Calculations on orthorhombic mercury(II) bromide iodide (Cmc21) with hybrid DFT (HSE06) yield a theoretical Eg of 2.9 eV. Experiment gives HgIBr (alloy, Cmc21) a band gap of 2.7 eV (approximate absorption edge from UV-vis diffuse reflectance).
With DFT (r2SCAN), we obtain for the (111) orthorhombic SmNiB4 surface (Cmmm) (different cut, spin-unpolarized) an E_vac − EF of 4.1 eV.